When ordered InAs0.25Sb0.75 in P-43m is calculated with PBE+D3(BJ), the volume is 33.4 Å³/atom.
Measurements on GaTe (C2/m) find a volume of 29.94 Å³/atom (diffraction). When ε-GaTe is calculated with r2SCAN+D3(BJ), the volume is 30.4 Å³/atom.
In the lab, Ca3NBi (Pm-3m) shows a volume of 23.36 Å³/atom (diffraction). When antiperovskite Ca3NBi is calculated with PET-OMAD-S (machine-learned potential), the volume is 22.7 Å³/atom.
Experiment gives Si (Fd-3m) a volume of 20.02 Å³/atom (300 K, diffraction). When diamond cubic Si in Fd-3m is calculated with LDA, the volume is 19.6 Å³/atom.
As measured, Al2Cu (I4/mcm) has a volume of 14.96 Å³/atom (diffraction). We ran EAM (force field) on theta-Al2Cu in I4/mcm and found that its volume is 14.7 Å³/atom.
As measured, SnSb2Te4 (R-3m) has a volume of 31.94 Å³/atom (diffraction). When SnSb2Te4 in R-3m is calculated with r2SCAN+rVV10, the volume is 32.7 Å³/atom.
We ran MS2 on PbSiGe2 in P-4m2 and found that its volume is 25.8 Å³/atom.
When ZrSiGeO6 in P2 is calculated with MACE-MPA-0 (machine-learned potential), the volume is 18.7 Å³/atom.
We ran PBEsol on Al2SnO5 in Cmcm and found that its volume is 11.0 Å³/atom.
We ran PBEsol on Mg6As2BiSb in Fmm2 and found that its volume is 27.1 Å³/atom.
When La9Pd2Pt4 in P1 is calculated with SevenNet-l3i5 (machine-learned potential), the volume is 28.2 Å³/atom.
When ordered CdTe0.5S0.5 in P-4m2 is calculated with PBE, the volume is 30.9 Å³/atom.